compound, symmetry, case, observed, functional, remark, result
NbSiSeBr7, "C2, #5", -, -, r²SCAN+rVV10, -, E_form -0.91 eV per atom
Mn2Fe4AlS8, "C2, #5", -, -, DFT-r2SCAN, the magnetic order is undecided, maximum local magnetic moment 4.04 μB; Js 0.00 T; absolute value of the spin polarization at EF 0.0 %; min(E_non-FM) − EFM -247.5 meV per magnetic atom
RbTiMo2O8, "P-3m1, #164", -, -, DFT-HSE06, -, calculated direct band gap 0.87 eV
Mn2VS3, "P63/mcm, #193", -, -, a study of an altermagnet's splitting in HSE06 (with r²SCAN+rVV10's k-mesh correction), -, average altermagnetic spin splitting (HSE06) 0.036 eV
Si(CN)F3, "R3m, #160", -, -, r²SCAN+D4, -, ρ_calc 2.12 g/cm³; energy relative to competing phases 274 meV atom⁻¹
Sr2Mn2CuSb4, "P4mm, #99", -, -, DFT-r2SCAN, -, ρ_calc 5.94 g/cm³; energy relative to competing phases 46 meV atom⁻¹; cohesive energy of the solid 3.32 eV per atom; total DOS at the Fermi energy 0.33 per eV per atom
NaTi2O2, "R-3m, #166", -, -, DFT-r2SCAN, -, G-modulus 99 GPa; Young modulus 239 GPa
TlLaHf2S6, "P21/m, #11", -, -, DFT-HSE06, -, calculated direct band gap 1.33 eV
Ca2ThSe6, "I41/amd, #141", no spin, -, r²SCAN+rVV10, -, mean atomic volume 26.2 Å^3/atom
CrVO5, "P4/n, #85", bands: r2scan, -, constrained RPA (on r²SCAN's bands without spin), -, constrained-RPA on-site interaction U for the frontier d manifold 2.3 eV; cRPA U/W ratio of the frontier d bands 2.27; interionic electron-transfer cost normalised to the hopping-induced spread of the orbitals 2.51
RaCd2As2, "Pnma, #62", -, -, DFT-HSE06, -, calculated direct band gap 0.51 eV
LuBeSi, "P63/mmc, #194", -, -, DFT-PBE, -, total magnetic moment per atom 0.00 μB per atom
TlInS2, C2/c, -, -, DFT-r2SCAN, -, first-step gravimetric O2 capacity 5.6 %
MnCoB, "P-62m, #189", -, -, DFT-r2SCAN, -, maximum local magnetic moment 2.99 μB; Js 1.69 T; absolute value of the spin polarization at EF 38 %; min(E_non-FM) − EFM 127 meV per magnetic atom
MnAs, Fm-3m, -, "MnAs (P63/mmc): ordered moment 3.3 μB (for Mn, at 4 K, by neutron diffraction); MnAs (hexagonal, P63/mmc): saturation magnetisation 0.842 T", DFT-r2SCAN, -, maximum local magnetic moment 3.99 μB; Js 1.30 T; absolute value of the spin polarization at EF 64 %; min(E_non-FM) − EFM 42 meV per magnetic atom
Au2InGa2, "P63/mmc, #194", -, -, DFT-r2SCAN, -, mean atomic volume 20.1 Å^3/atom